Simulation summary

sodium magnesium niobium oxide (Na2MgNb4O8) in #13 / G₀W₀@r2SCAN / calculated least direct gap by G0W0, before the exciton: 2.48 eV
PtRb6Ge2O2S6 in #2 / r2SCAN / formation energy: -1.28 eV/atom
AgCuAl2S4 in I-42m / r2SCAN / lattice thermal conductivity in its best direction at 300 K by the Boltzmann equation in r2SCAN: 4.16 W/(m K)
Zn4Te3Se in #215, temperature: 300, grain: 50, mass of: Se, mass: 127.6 / Boltzmann equation in r2SCAN+rVV10, with Se's mass set to 127.6 / share of the lattice thermal conductivity that is tunnelling between modes at 300 K by the Boltzmann equation in r2SCAN, with one element's mass changed: 1.31 % / share of the heat-carrying phonons' scattering that is by four-phonon collisions at 300 K by the Boltzmann equation in r2SCAN, with one element's mass changed: 21.2 % / free path beyond which half of the heat is carried at 300 K by the Boltzmann equation in r2SCAN, with one element's mass changed: 311.7 nm / lattice thermal conductivity along a at 300 K by the Boltzmann equation in r2SCAN, with one element's mass changed: 15.90 W/(m K) / lattice thermal conductivity along b at 300 K by the Boltzmann equation in r2SCAN, with one element's mass changed: 15.90 W/(m K) / lattice thermal conductivity along c at 300 K by the Boltzmann equation in r2SCAN, with one element's mass changed: 15.90 W/(m K)
zircon-type praseodymium vanadate / HSE06 / lattice thermal conductivity in its best direction at 300 K by the Boltzmann equation in HSE06: 10.51 W/(m K)
potassium metaborate (KBO2) in #167 / r2SCAN / density: 2.40 g/cm³ / energy above competing phases: -49 meV/atom / cohesive energy: 5.65 eV/atom [experiment: density 2.3 g/cm³ (298 K)]
vanadium iridium silicide (V6IrSi) in #200, (111) slab / r2SCAN / surface energy: 2.92 J/m2
tin germanide (Sn2Ge) in #138, (103) slab / r2SCAN / surface energy: 0.74 J/m2
YAG (Y3Al5O12) in Ia-3d, temperature: 600 / r2SCAN / lattice thermal conductivity along c at 600 K by the Boltzmann equation in r2SCAN: 5.09 W/(m K)
thallium lanthanum sulfide (TlLaS2) in #166 / r2SCANh / magnetic moment: 0.00 μB/atom
bismuth cobalt manganese oxide (Bi2CoMnO6) in #14 / r2SCAN+U / shear modulus: 64 GPa / Young's modulus: 160 GPa
Tb12P3Se10 in #166 / r2SCAN, from the optical spectrum / plasma energy of the free electrons: 3.30 eV
lithium scandium aluminum sulfide (Li2ScAlS4) in #5, (001) slab / r2SCAN / surface energy: 0.49 J/m2
intermetallic TiTa3 in #12 / r2SCAN with the coupling to phonons / Sommerfeld coefficient γ in r2SCAN: 25.41 mJ/(mol K²)
silver copper tantalum oxide (AgCu4Ta3O12) in #2 / r2SCAN+U / largest atomic moment: 0.75 μB / magnetisation: 0.00 T / lead of parallel spins over the best other order: -4 meV per magnetic atom
Cs7Cu7O16 in #12, temperature: 300 / HSE06 / lattice thermal conductivity along c at 300 K by the Boltzmann equation in HSE06: 0.53 W/(m K)
zinc tin fluoride (ZnSnF4) in #52 / HSE06, on the structure from r2SCAN / electronic permittivity in HSE06: 3.06
dimagnesium silicate (Mg2SiO4) in #62, temperature: 300 / Boltzmann equation in PET-MAD, on a structure that the potential relaxed and DFT didn't / mean lattice thermal conductivity at 300 K by the Boltzmann equation in a learned potential: 10.10 W/(m K) / lattice thermal conductivity in its best direction at 300 K by the Boltzmann equation in a learned potential: 13.44 W/(m K) / lattice thermal conductivity in its worst direction at 300 K by the Boltzmann equation in a learned potential: 5.32 W/(m K) / ratio of the best direction's lattice thermal conductivity to the worst's at 300 K by the Boltzmann equation in a learned potential: 2.53 / mean lattice thermal conductivity with one isotope of each element at 300 K by the Boltzmann equation in a learned potential: 10.24 W/(m K) / mean width of the phonons, as a share of their frequency, at 300 K by the Boltzmann equation in a learned potential: 1.28 % [experiment: thermal conductivity 5.03 W/(m K) (forsterite, 293 K)]
MoLiOBr2F3 in #2 / the Bethe-Salpeter equation (on r2SCAN's bands) / binding energy of the lowest singlet exciton by the Bethe-Salpeter equation: 1.710 eV / height of the first bright exciton above the lowest singlet: 266 meV / separation of the lowest singlet from the first that isn't dark: 6 meV / total oscillator strength of the first bright exciton: 0.63 per nm³ / best-polarised oscillator strength of the first bright exciton: 1.9 per nm³ / height of the lowest singlet exciton above the lowest triplet: 466.9 meV
GaBa3LiP2H2S in #25, (013) slab / r2SCAN (remark: may be polar) / surface energy: 0.53 J/m2
delafossite CuLaO2 in #166, temperature: 300 / r2SCAN / lattice thermal conductivity along c at 300 K by the Boltzmann equation in r2SCAN: 20.23 W/(m K)
Ir3Rh2AgSb4Se8 in #147, gap: HSE06, wavelength: 365, period: 100, width: 30, height: 150 / r2SCAN+rVV10, with independent particles / film's refractive index n at 365 nm: 3.52 / film's extinction coefficient k at 365 nm: 2.37
Nb3TiHf2O9N3 in #4 / HSEsol / calculated band gap with spin-orbit coupling: 3.58 eV / density: 7.59 g/cm³ / energy above competing phases: 65 meV/atom
Tl2Pd3Te4 in Fddd / HSE06 / calculated band gap: 0.12 eV
cubic hafnium dioxide in #225 / r2SCAN / volume: 10.8 Å³/atom [experiment: volume 11.15 Å³/atom (diffraction)]
YOH in #216, temperature: 300 / Boltzmann equation in PET-MAD, on a structure that the potential relaxed and DFT didn't / mean lattice thermal conductivity at 300 K by the Boltzmann equation in a learned potential: 32.94 W/(m K) / lattice thermal conductivity in its best direction at 300 K by the Boltzmann equation in a learned potential: 32.94 W/(m K) / lattice thermal conductivity in its worst direction at 300 K by the Boltzmann equation in a learned potential: 32.94 W/(m K) / ratio of the best direction's lattice thermal conductivity to the worst's at 300 K by the Boltzmann equation in a learned potential: 1.00 / mean lattice thermal conductivity with one isotope of each element at 300 K by the Boltzmann equation in a learned potential: 33.00 W/(m K) / mean width of the phonons, as a share of their frequency, at 300 K by the Boltzmann equation in a learned potential: 0.79 %
titanium tantalum tungsten boride (TiTa5W5B2) in #38 / r2SCAN / volume: 14.9 Å³/atom
V2Mn5Co2Ga3 in I4mm / r2SCAN / density: 7.47 g/cm³ / energy above competing phases: 12 meV/atom / cohesive energy: 3.91 eV/atom / states at Fermi level: 0.38 per eV per atom
wolframite indium orthotantalate in #13 / r2SCAN / calculated least direct gap: 4.45 eV
LuPO4 in P6222 / G₀W₀@r2SCAN (with r2SCAN's spin-orbit coupling added) / calculated least direct gap by G0W0 with spin-orbit coupling: 8.44 eV / calculated excess of the least direct gap over the band gap by G0W0 with spin-orbit coupling: 0.00 eV
BiSbAsTe3SI in #160 / r2SCAN+rVV10 / magnetic moment: 0.00 μB/atom
LuHO in F-43m, (110) surface / r2SCAN / surface energy: 1.09 J/m2